Calculated properties

Compound  Space group  measured  Theory  Volume per atom [Å^3/atom]
SnMg3SrN4  Cm  -  r²SCAN  14.1
PtPd2CaB  P4mm  -  r²SCAN  15.7
Co5O8  C2  -  r2SCAN+U  9.9
Ti3Ni4P4  Immm  -  r²SCAN  12.3
Zn3Pt2Ti  C2/m  -  r²SCAN  14.5
Nb4TaSc  P-1  -  r²SCAN  18.8
CsICl2  R-3m  -  r2SCAN+rVV10  51.2
Os2NiKO8  C2/m  -  r2SCAN+U  13.7
MgY5  Cm  -  r²SCAN  31.7
LiH6I  Immm  -  r2SCAN+rVV10  16.0
Pt6PdNi2Ca3  R-3m  -  r²SCAN  17.6
Sc4CN  P2/m  -  r²SCAN  17.0
C10H18BaN2O18  C2/m  -  r2SCAN+rVV10  8.9
zinc blende BiIn  -  BiIn (P4/nmm): volume 29.88 Å³/atom (diffraction)  r2SCAN+rVV10  37.8
WOBr4  I4  -  r2SCAN+rVV10  26.2
Aurivillius-phase Ti4Bi4SrO15  Cmc2_1  -  r²SCAN  12.8